Simulation summary

Compound  Space group  observed  Method  Remark  Result
CaMnO3  I4/mcm  CaMnO3 (Pnma): formation enthalpy -1238 kJ/mol (powder)  RPBE  doubtful: it includes the strain energy of another functional's geometry  formation energy from the elements -2.23 eV per atom
ordered NbZr0.5Ti0.5O4  Pmm2  -  MACE-MPA-0 (machine-learned potential)  without LO-TO splitting  maximum zone-center phonon frequency (no LO-TO splitting) 608 cm⁻¹